Calculated properties

MACE-MPA-0 (machine-learned potential) run on Ga3AlP3As (R3m) finished: average volume per atom = 21.5 Å^3/atom
GFN1-xTB (tight binding) run on In2PAs (R3m) finished: average volume per atom = 27.3 Å^3/atom
rev-vdW-DF2 run on AgCu3Ru2S6 (C2/m) finished: average volume per atom = 19.4 Å^3/atom
optB88-vdW run on Sb4SeTe5 (R-3m) finished: average volume per atom = 33.3 Å^3/atom
DFT (r2SCAN) run on CoPdSi2 (P21) finished: average volume per atom = 12.2 Å^3/atom
DFT (r2SCAN) run on SrGaSnH (P3m1) finished: average volume per atom = 22.1 Å^3/atom; vs lab value: volume = 22.59 Å³/atom (diffraction)
DFT-PBE run on ScNbSe3 (R-3) finished: average volume per atom = 22.5 Å^3/atom
DFT-PBE run on Sc5GaN6 (C2/m) finished: average volume per atom = 11.3 Å^3/atom
DFT (LDA) run on MgCoO2 (Pmmm), ε_biax = +2% in the (100) plane finished: average volume per atom = 9.0 Å^3/atom
r2SCAN+rVV10 run on Hg3SeTe2 (P3m1), -3.6% [0001] uniaxial strain finished: average volume per atom = 32.6 Å^3/atom
DFT-PBEsol run on SiSn (Fm-3m) finished: average volume per atom = 21.7 Å^3/atom
DFT-PBEsol run on SrLiSn (P63/mmc) finished: average volume per atom = 27.3 Å^3/atom
DFT-PBEsol run on Si7Ge3Sn4 (R3m), 3 GPa finished: average volume per atom = 23.3 Å^3/atom
DFT (r2SCAN) run on Ge2Si (I-4m2) finished: average volume per atom = 21.8 Å^3/atom
DFT (r2SCAN) run on ThRu2Sn2 (I4/mmm) finished: average volume per atom = 21.6 Å^3/atom
DFT (r2SCAN) run on YBa2Cu3O7 (Pmmm) finished: average volume per atom = 13.2 Å^3/atom; vs lab value: volume = 13.28 Å³/atom (diffraction)
DFT-PBE run on brookite TiO2 (Pbca), -2% [001] uniaxial strain finished: average volume per atom = 10.9 Å^3/atom; vs lab value: unstrained TiO2 (Pbca): volume = 10.72 Å³/atom (diffraction)
DFT-PBEsol run on FeCoNi2 (Pmm2) finished: average volume per atom = 10.6 Å^3/atom
PET-OMAD-S (machine-learned potential) run on SnBiSbSe4 (I-4m2) finished: average volume per atom = 27.4 Å^3/atom
PET-OMAD-S+D3(BJ) (machine-learned potential) run on Li2MgSb2O7 (I4/mmm), 12 GPa finished: average volume per atom = 9.8 Å^3/atom
PET-OMat-S (machine-learned potential) run on CuSnO2 (Imma), +1% biaxial strain in the (100) plane finished: average volume per atom = 18.8 Å^3/atom
DFT-PBEsol run on Ga6SbAs5 (P3m1) finished: average volume per atom = 23.7 Å^3/atom
PET-MAD-S 1.6 (machine-learned potential) run on InAlTe2 (R-3m), -1.2% [11-20] uniaxial strain finished: average volume per atom = 28.5 Å^3/atom
DFT-PBEsol run on CdZnSi2O6 (R3), +1% [1-100] uniaxial strain finished: average volume per atom = 9.8 Å^3/atom
MACE-MPA-0 (machine-learned potential) run on TiNbN2 (P4/mmm), +1% uniaxial strain along [100] finished: average volume per atom = 10.3 Å^3/atom
DFT (r2SCAN) run on Ga2AlSb3 (I-4m2) finished: average volume per atom = 29.1 Å^3/atom
PET-OMat-S+D3(BJ) (machine-learned potential) run on W4S5Se3 (Pm), ε_biax = +2% in the (001) plane finished: average volume per atom = 19.1 Å^3/atom
DFT-PBEsol run on NaBaCeSbO6 (F-43m), -1% [111] uniaxial strain finished: average volume per atom = 14.7 Å^3/atom
GFN1-xTB (tight binding) run on InGaN2 (R3m) finished: average volume per atom = 14.9 Å^3/atom
GFN1-xTB (tight binding) run on Pb3HgSe4 (R-3m) finished: average volume per atom = 25.2 Å^3/atom
PBE+D3 run on Cu2PbSnTe4 (I-4), ε_biax = +1.6% in the (100) plane finished: average volume per atom = 33.2 Å^3/atom
PET-MAD-S 1.6 (machine-learned potential) run on ilmenite-type MgTiO3, 2.5 GPa finished: average volume per atom = 10.1 Å^3/atom; vs lab value: MgTiO3 (R-3) at ambient pressure: volume = 10.26 Å³/atom (diffraction)